Relaxed structures from a DFT study of interstitial Ag in PbZrO3 (Pbam)

They can include metastable forms and reference structures, such as a clean host or a free molecule. Learned potentials proposed many of the starting structures, and made any amorphous part.

A periodic cell (AgO48Pb16Zr16, charge -3), relaxed in r2SCAN with forces of up to 0.12 eV/Å left:
81
Lattice="-5.9157 0 8.2202 5.9157 0 8.2202 0 11.8259 0" pbc="T T T"
O 0.051 8.78 1.929
O 0.2 2.724 1.968
O -0.247 5.692 1.962
Zr -1.436 7.444 2.042
O -0.089 11.73 2.476
Pb 1.034 1.582 4.099
O -1.347 1.834 4.119
O 1.224 4.245 4.116
Pb -1.543 4.502 4.07
O -1.402 7.471 4.115
Pb 1.556 7.59 4.108
O 1.4 9.995 4.115
Pb -1.185 10.453 4.123
O -0.083 11.731 5.761
O -3.076 5.958 5.877
O -2.984 0.044 5.993
O 2.944 0.008 6.171
Zr -1.536 1.524 6.214
Zr 4.412 1.515 6.196
Zr 1.473 4.497 6.18
O 2.665 6.132 6.158
Zr -1.436 7.439 6.182
Zr -4.355 10.388 6.16
Zr 1.516 10.412 6.203
O 0.188 2.735 6.281
O -0.228 5.713 6.282
O 0.037 8.794 6.308
O 2.999 2.987 6.398
O -3.029 8.821 6.356
O -2.848 3.003 6.511
O 2.894 8.902 6.556
Pb 4.701 10.464 7.957
Pb 1.769 7.536 8.146
O -1.204 1.167 8.223
O 4.69 1.169 8.23
Pb -4.495 1.838 8.234
Pb 1.394 1.827 8.191
O -4.587 4.313 8.193
Pb -1.273 4.727 8.25
Pb 4.642 4.718 8.184
O -1.757 7.123 8.234
O 4.162 7.12 8.218
O -4.723 10.532 8.213
O 1.196 10.54 8.24
O 1.339 4.308 8.263
Pb -4.145 7.536 8.296
Pb -1.211 10.463 8.485
O -3.015 8.909 9.895
O -2.908 2.991 10.04
O 3.118 3.055 9.971
O -0.136 5.807 9.978
O 2.896 8.831 10.096
Zr 4.378 1.524 10.231
O -0.068 8.85 10.195
Zr -4.4 10.413 10.246
O -2.979 0.018 10.281
Zr -1.499 1.513 10.256
O 0.259 2.663 10.285
Zr -4.44 4.495 10.266
O -3.262 6.142 10.297
Zr 1.561 10.393 10.293
Zr 1.523 4.423 10.374
Zr -1.494 7.453 10.384
O -0.182 11.608 10.377
O 2.913 0.068 10.47
O 2.833 5.966 10.59
O -1.385 1.36 12.335
Pb 1.291 1.56 12.339
Ag -2.363 3.598 12.331
O 2.14 3.719 12.339
Pb -0.513 5.389 12.333
Pb 1.755 7.485 12.331
O -2.126 8.096 12.334
O 1.3 10.214 12.336
Pb -1.238 10.562 12.336
Zr 1.526 4.426 14.292
Zr -1.496 7.451 14.283
O -0.179 11.612 14.3
O 0.238 2.677 14.393
O -0.077 8.855 14.477
O -0.128 5.813 14.683

A periodic cell (AgO48Pb16Zr16, atomic moments summing to 0.7 μB), relaxed in r2SCAN:
81
Lattice="-5.9157 0 8.2202 5.9157 0 8.2202 0 11.8259 0" pbc="T T T"
O 0.161 2.847 1.872
O -0.165 8.959 1.888
Zr 1.402 4.512 2.039
Zr 1.442 10.332 2.007
Zr -1.455 7.412 2.074
O -0.074 5.891 2.202
O -0.009 0.01 2.405
Ag 2.91 0.066 4.12
O -1.59 1.719 4.125
Pb 0.917 1.858 4.115
O 1.631 4.182 4.118
Pb -1.835 4.477 4.076
O -1.706 7.755 4.122
O 1.354 10.001 4.122
Pb 1.776 7.429 4.173
Pb -1.138 10.412 4.168
O 0.022 0.031 5.836
O -2.947 5.867 5.768
O 2.953 5.905 5.853
O 0.003 5.956 6.039
Zr -1.57 1.455 6.196
Zr 4.431 1.49 6.174
Zr 1.414 4.498 6.199
Zr -1.448 7.402 6.175
Zr 1.45 10.336 6.247
Zr -4.391 10.36 6.2
O -2.887 11.723 6.199
O -0.222 9.014 6.312
O 0.129 2.87 6.369
O 3.097 3.046 6.406
O -3.206 8.68 6.431
O 2.716 8.695 6.412
O -2.845 3.032 6.494
O 3.049 11.7 6.462
Pb 4.557 10.405 8.14
O -1.141 1.138 8.23
O 4.77 1.134 8.236
Pb 1.237 1.505 8.162
Pb -1.754 4.372 8.227
Pb 4.171 4.361 8.222
O -4.144 4.8 8.229
O 1.764 4.795 8.235
O -1.795 7.036 8.218
O 4.11 7.035 8.241
Pb -4.202 7.447 8.248
Pb 1.72 7.432 8.238
O -4.838 10.62 8.201
Pb -4.685 1.511 8.29
Pb -1.379 10.412 8.342
O 1.077 10.607 8.259
O 0.176 2.824 9.975
O 3.12 3.082 10.002
O 2.752 8.721 10.009
O -3.145 8.754 10.011
O -2.898 11.737 9.988
O -2.774 3.094 10.082
O -0.215 8.991 10.19
Zr 4.346 1.444 10.268
Zr -1.488 1.487 10.286
Zr 1.401 4.428 10.282
Zr -1.459 7.349 10.258
Zr 1.524 10.351 10.265
O 2.96 11.789 10.261
O -0.06 5.859 10.417
O 0.026 0.019 10.639
O -3.009 5.947 10.607
O 2.923 5.9 10.694
Pb 1.199 1.424 12.316
O -1.112 1.996 12.341
O 1.609 4.043 12.341
Pb -1.796 4.453 12.303
O -1.687 7.679 12.345
Pb -0.969 10.035 12.342
O 1.417 10.023 12.344
Pb 1.791 7.36 12.377
O 0.062 0.047 14.046
O 0.007 5.916 14.266
Zr 1.411 4.42 14.395
Zr -1.444 7.337 14.43
O -0.245 9.019 14.505
O 0.128 2.87 14.729

A periodic cell (AgO48Pb16Zr16, charge -2, atomic moments summing to 0.6 μB), relaxed in r2SCAN with forces of up to 0.14 eV/Å left:
81
Lattice="-5.9157 0 8.2202 5.9157 0 8.2202 0 11.8259 0" pbc="T T T"
O -0.027 11.816 1.669
O 0.237 2.799 1.965
Zr 1.421 4.484 2.022
Zr -1.464 7.371 2.035
Zr -1.49 1.438 2.084
O -0.22 9.005 2.056
O -0.042 5.894 2.267
O -0.956 1.4 4.11
Pb 1.379 1.689 4.074
O 1.625 4.092 4.111
Pb -1.742 4.563 4.09
Pb 1.744 7.294 4.124
O -1.681 7.725 4.114
Pb -1.349 10.104 4.113
O 1.175 10.453 4.109
O -2.937 5.883 5.774
O 2.91 5.939 5.784
O -0.018 5.913 5.971
O -3.019 0.029 6.125
Zr -1.484 1.438 6.131
Zr 4.409 1.494 6.189
O -2.765 3.118 6.17
Zr 1.42 4.466 6.197
Zr -1.463 7.366 6.189
O 2.732 8.717 6.227
O -0.237 9.017 6.173
Zr 1.496 10.393 6.161
O 2.97 11.821 6.211
O 0.207 2.819 6.283
O 3.186 3.182 6.259
O -3.223 8.651 6.336
O -0.019 11.822 6.552
Pb -4.673 1.447 8.191
O -1.56 1.722 8.179
Pb 4.173 4.147 8.248
Pb -1.737 4.154 8.176
O -4.138 4.594 8.222
O 1.786 4.584 8.221
O -1.757 7.222 8.222
O 4.172 7.217 8.221
Pb -4.192 7.707 8.226
Pb 1.718 7.707 8.221
O -4.584 10.076 8.191
O 1.336 10.089 8.245
Pb -1.156 10.364 8.242
Pb 4.75 10.371 8.211
Pb 1.235 1.457 8.266
O 4.358 1.731 8.259
O -0.038 0.027 9.725
O 0.186 2.832 10.067
O 2.725 8.67 10.089
O -2.99 0.037 10.22
Zr -1.527 1.506 10.235
O -2.724 3.204 10.18
O -3.151 8.749 10.223
O 2.899 0.032 10.316
O 3.168 3.132 10.284
Zr 1.41 4.477 10.265
O -0.027 5.891 10.296
Zr -1.441 7.32 10.256
O -0.227 9.001 10.282
Zr -4.42 10.386 10.279
Zr 1.461 10.35 10.385
O 2.967 5.894 10.67
O -3.02 5.954 10.66
Ag -0.028 0.11 12.291
O -1.704 1.773 12.324
Pb 1.998 1.811 12.341
O 1.477 4.15 12.329
Pb -1.802 4.327 12.325
O -1.585 7.58 12.332
O 2.033 9.834 12.332
Pb 1.765 7.451 12.355
Pb -1.753 9.909 12.386
O -0.273 9.03 14.347
Zr 1.443 10.369 14.271
Zr 1.413 4.47 14.397
O 0.002 5.918 14.36
Zr -1.447 7.304 14.414
O 0.183 2.834 14.578
O -0.032 0.029 14.978

A periodic cell (AgO48Pb16Zr16, charge -2, atomic moments summing to 0.6 μB), relaxed in r2SCAN with forces of up to 0.13 eV/Å left:
81
Lattice="-5.9157 0 8.2202 5.9157 0 8.2202 0 11.8259 0" pbc="T T T"
O 0.233 2.711 1.959
Zr 1.431 4.407 2.014
O -0.032 5.876 1.998
O -0.196 8.992 2.004
Zr -1.462 7.353 2.06
O -0.063 11.786 2.44
Pb 1.158 1.585 4.105
O -1.332 1.821 4.111
O 1.256 4.139 4.103
Pb -1.58 4.223 4.073
Ag 2.93 5.803 4.072
O -1.781 7.285 4.111
O 1.373 10.158 4.112
Pb -1.213 10.444 4.125
Pb 1.205 7.83 4.159
O -0.046 11.799 5.785
O -2.974 11.825 5.972
O 2.686 8.707 6.127
O 2.963 11.817 6.138
Zr -1.537 1.447 6.196
Zr 4.373 1.441 6.176
Zr 1.452 4.42 6.188
O 0.012 5.917 6.21
Zr -1.462 7.346 6.163
O -3.193 8.723 6.174
O -0.225 9.021 6.227
Zr -4.421 10.373 6.19
Zr 1.512 10.433 6.195
O 0.23 2.73 6.257
O -2.75 3.094 6.282
O 3.142 3.078 6.356
O -2.979 5.919 6.553
O 2.928 5.883 6.756
O -1.171 1.332 8.221
O 4.735 1.319 8.222
Pb -4.694 1.757 8.174
Pb 1.216 1.768 8.245
O -4.517 4.19 8.178
Pb 4.2 4.465 8.191
Pb -4.116 7.377 8.244
Pb 1.792 7.366 8.212
O -1.623 7.651 8.247
O 4.289 7.662 8.193
Pb -1.242 10.03 8.223
Pb 4.68 10.034 8.228
O -4.716 10.517 8.223
O 1.215 10.519 8.221
O 1.4 4.182 8.257
Pb -1.726 4.457 8.263
O -2.998 5.887 9.721
O 2.931 5.922 9.889
O -2.773 3.082 10.066
O -0.234 9.069 10.091
Zr 4.379 1.43 10.241
O 3.192 3.114 10.186
O -2.988 0.024 10.297
Zr -1.549 1.437 10.264
O 0.208 2.782 10.283
Zr 1.467 4.475 10.304
O -0.059 5.879 10.316
O -3.186 8.739 10.284
O 2.737 8.733 10.277
Zr -4.4 10.419 10.256
Zr 1.494 10.367 10.257
Zr -1.498 7.386 10.388
O 2.914 0.021 10.485
O 0.009 0.02 10.668
Pb 1.216 1.349 12.31
O -1.482 1.762 12.329
Pb -0.96 4.101 12.346
O 2 4.514 12.33
Pb 1.611 7.636 12.335
O -0.923 7.905 12.333
O 1.278 10.015 12.335
Pb -1.192 10.287 12.353
O 0.022 0.029 13.994
O -0.061 5.884 14.345
Zr -1.513 7.372 14.273
O 0.196 2.793 14.39
Zr 1.473 4.475 14.351
O -0.265 9.088 14.558
